Simulation summary

Within PET-MAD-S 1.6 (machine-learned potential), WMo$_2$N$_3$ (No. 187) is found to have a volume of 10 Å3/atom. Within MACE-MPA-0 (machine-learned potential), cubic Sc$_2$O$_3$ is found to have a volume of 12 Å3/atom. Measurements on it find a volume of 11.96 Å³/atom (diffraction). SiGe$_3$O$_8$ (No. 71) (pressure: 1.5 GPa) was studied in rigid-ion Morse (force field), where its volume equals 9 Å3/atom. ZnCd$_3$Te$_4$ (No. 215) was studied in GGA-PBEsol, where its volume equals 33 Å3/atom. Within r²SCAN, PbK4CTe (R3m) is found to have a volume of 43 Å3/atom. CaCu5-type SrCu$_5$ (under biaxial strain of -3% in the (0001) plane) was studied in LDA, where its volume equals 14 Å3/atom. Experiment gives unstrained SrCu5 (P6/mmm) a volume of 16.21 Å³/atom (diffraction). BaYbMg$_4$Bi$_4$ (No. 12) was studied in GGA-PBEsol, where its volume equals 31 Å3/atom. Within MACE-MPA-0 (machine-learned potential), ordered In0.5Ga0.5AlS3 (R3) is found to have a volume of 19 Å3/atom. Within CHGNet 0.3.0 (machine-learned potential), PbZrO$_3$ (No. 99) (under biaxial strain of -1.5% in the (100) plane) is found to have a volume of 15 Å3/atom. In experiments on unstrained PbZrO3 (Pbam), the volume is 14.25 Å³/atom (300 K, diffraction). PbBi (No. 225) was studied in WC, where its volume equals 33 Å3/atom. Within GGA-PBEsol, Ni$_3$Cu$_3$InBi (No. 6) (under biaxial strain of -0.5% in the (001) plane) is found to have a volume of 14 Å3/atom. Ca$_6$TiO$_8$ (No. 225) was studied in CHGNet 0.3.0 (machine-learned potential), where its volume equals 14 Å3/atom.